- CoCu (space group P-6m2): PBEsol lowest zone-center optical phonon frequency (negative if imaginary) 122.7 cm-1
- Mo<sub>2</sub>Cr<sub>2</sub>CN<sub>3</sub> (space group P3m1), +1.5% biaxial strain in the (10-10) plane, other dimensions held: PBE (remark: doubtful) mean distance to the closest neighbouring atom 2.099 Å, minimum first-shell distance around C 2.062 Å, longest C bond length in the first coordination shell 2.194 Å
- LiCuF<sub>2</sub> (space group P4/mmm): r2SCAN+rVV10 (remark: doubtful) N(E) within ~0.2 eV of E<sub>F</sub> 0.117 states/eV per atom
- MgCd<sub>2</sub>ZnS<sub>4</sub> (space group P3m1): r2SCAN unit-cell parameter a 4.031 Å, c-axis lattice parameter 13.22 Å, calculated density 3.951 g/cm^3, mean distance to the closest neighbouring atom 2.441 Å
- wurtzite AlSb (space group P6<sub>3</sub>mc), +1% biaxial strain in the (11-20) plane: PBEsol lowest zone-center optical phonon frequency (negative if imaginary) 45.76 cm-1
- Hf3Si3N8 (space group Pm): PBE average volume per atom 13.6 Å^3/atom
- rhombohedral CrCl<sub>3</sub>, -2.25% uniaxial strain along [11-20]: rVV10 average volume per atom 22.0 Å^3/atom [experiment: unstrained CrCl3 (P3212): volume 22.60 Å³/atom (diffraction)]
- beta-Si<sub>3</sub>N<sub>4</sub>, -0.5% biaxial strain in the (0001) plane: GFN1-xTB (tight binding) theoretical band gap 4.99 eV [experiment: unstrained Si3N4 (amorphous): band gap 5.0 eV (approximate value)]
- SnGe (space group Pmm2), -3% uniaxial strain along [010]: SevenNet-l3i5 (machine-learned potential) E(ε) − E(0) 3.678 meV per atom, stress along the uniaxial loading direction (positive for tension) -1.358 GPa
- SiO2 (space group P6422), -1.6% biaxial strain in the (0001) plane: non-SCC DFTB (tight binding) lowest zone-center optical phonon frequency (negative if imaginary) -69.16 cm-1
- LaZn3Si2 (space group P6/mmm): PET-MAD-S 1.6 (machine-learned potential) average volume per atom 18.1 Å^3/atom
- InGa<sub>5</sub>As<sub>6</sub> (space group P3m1), -1% uniaxial strain along [0001]: r2SCAN average volume per atom 23.5 Å^3/atom